Compound & Space group & System & Functional & Remark & Result & experimental value \\
\hline
chromium(IV) fluoride (CrF$_{4}$) & P2$_{1}$/c & - & r2SCAN+U & - & average volume per atom 12.2 Å³/atom & CrF4 (C2/c): volume 12.42 Å³/atom (diffraction) \\
aluminium oxyfluoride (AlOF) & Pmmn & - & r2SCAN+rVV10 & - & G-modulus 67 GPa; Young's modulus 158 GPa & - \\
LiTi$_{2}$F$_{6}$ & F222 & - & r2SCAN+U & - & calculated minimum direct band gap 1.23 eV & - \\
YCo$_{4}$B$_{4}$ & P4$_{2}$/nmc & - & PBE & - & magnetic moment 0.00 μB per atom & - \\
RuOs$_{2}$B$_{2}$ & I4/mmm & - & r²SCAN & - & heat of formation 0.37 eV/atom & - \\
lanthanum chromite & Pnma & transition: Néel & r2SCAN+U fit to orders, mean field & - & T_N^MF (total-energy mapping) 243 K & - \\
Sr$_{2}$MgP$_{2}$ & Cmc2$_{1}$ & - & LAK & - & calculated minimum direct band gap 2.11 eV & - \\
β-zinc diphosphate & C2/m & - & HSE06 & - & average volume per atom 10.9 Å³/atom & Zn2P2O7 (C2/c): volume 11.02 Å³/atom (350 K, diffraction) \\
AlCrO3 & R32 & - & HSE06 & - & calculated minimum direct band gap 5.09 eV & - \\
HgCdSe$_{2}$ & P2$_{1}$2$_{1}$2$_{1}$ & - & r2SCAN+rVV10 & - & heat of formation -0.44 eV/atom & - \\
UCo & I2$_{1}$3 & - & PBE, from the elastic constants & - & compressional wave speed in the polycrystal 4.14 km s⁻¹; polycrystalline transverse sound velocity 1.94 km s⁻¹; elastic Debye temperature 253 K & - \\
yttrium hafnate (Y$_{2}$Hf$_{2}$O$_{7}$) & P2$_{1}$ & - & r²SCAN & - & average volume per atom 12.6 Å³/atom & - \\
Ti$_{4}$C$_{3}$S & P3m1 & spin polarization neglected & r²SCAN & - & G-modulus 166 GPa; Young's modulus 397 GPa & - \\
VMoF$_{6}$ & Fm$\bar{3}$m & - & r²SCAN & - & ρ$_{calc}$ 3.45 g cm⁻³; E$_{compound}$ − E$_{competing}$ phases 32 meV/atom; cohesion energy 4.86 eV/atom & - \\
zinc fluorogermanate (ZnGeF$_{6}$) & Pnn2 & - & HSE06 & - & average volume per atom 13.5 Å³/atom & - \\
RbAu$_{2}$Br$_{6}$Cl & Cc & - & r2SCAN+rVV10 & - & heat of formation -0.60 eV/atom & - \\
CuPtO$_{3}$ & Cmmm & - & PBE & - & ρ$_{calc}$ 8.67 g cm⁻³; E$_{compound}$ − E$_{competing}$ phases 71 meV/atom; cohesion energy 4.13 eV/atom; electronic density of states at the Fermi level N(E$_{F}$) 0.58 per eV per atom & - \\
Mg2TeSe & I-42d & - & HSE06+D3 & - & heat of formation -1.18 eV/atom & - \\
KNbWO$_{6}$ & P4$_{1}$ & - & r²SCAN & - & calculated minimum direct band gap 3.70 eV & - \\
Mn$_{2}$TiO$_{6}$ & P1 & - & r2SCAN+rVV10 & - & heat of formation -2.47 eV/atom & - \\
BaSi$_{7}$P$_{10}$ & P1 & - & r²SCAN & - & heat of formation -0.37 eV/atom & - \\
AgS$_{3}$I & Pmna & - & r2SCAN+rVV10 & - & calculated minimum direct band gap 1.98 eV & - \\
Au$_{3}$InCl$_{6}$ & R$\bar{3}$ & - & HSEsol & - & calculated minimum direct band gap 3.75 eV; ρ$_{calc}$ 5.06 g cm⁻³; E$_{compound}$ − E$_{competing}$ phases 47 meV/atom & - \\
LaPdAuInSn & P4/nmm & - & r²SCAN & - & ρ$_{calc}$ 9.57 g cm⁻³; E$_{compound}$ − E$_{competing}$ phases 6 meV/atom; cohesion energy 4.22 eV/atom; electronic density of states at the Fermi level N(E$_{F}$) 0.55 per eV per atom & - \\
Ba$_{2}$SF$_{2}$ & P$\bar{3}$m1 & - & HSE06 & - & average volume per atom 25.0 Å³/atom & - \\
CsAgCl3 & I4/mmm & - & r2SCANh & - & magnetic moment 0.00 μB per atom & - \\
NaB$_{2}$AsO$_{6}$ & P$\bar{3}$1c & - & r²SCAN & - & average volume per atom 9.8 Å³/atom & - \\
monoclinic germanium monophosphide & - & - & r²SCAN & - & ρ$_{calc}$ 3.78 g cm⁻³; E$_{compound}$ − E$_{competing}$ phases -13 meV/atom; cohesion energy 3.66 eV/atom & GeP (tetragonal high-pressure phase (distorted NaCl), quenched, I4mm): density 4.9 g/cm³ (X-ray density) \\
RaTe$_{2}$ & C2/c & - & PBEsol & - & ρ$_{calc}$ 6.39 g cm⁻³ & - \\
Os2ZrSi & Fm-3m & - & r²SCAN & - & average volume per atom 15.1 Å³/atom & - \\
KBeAuS2 & Cmme, No. 67 & - & HSEsol & - & average volume per atom 21.8 Å³/atom & - \\
Ba2V3O9·H2O & Cm & - & r2SCAN+U & the magnetic order is undecided & largest local moment 0.71 Bohr magnetons; μ_0M_s 0.05 T; E(lowest non-FM order) − E(FM) 0.0 meV per magnetic atom & - \\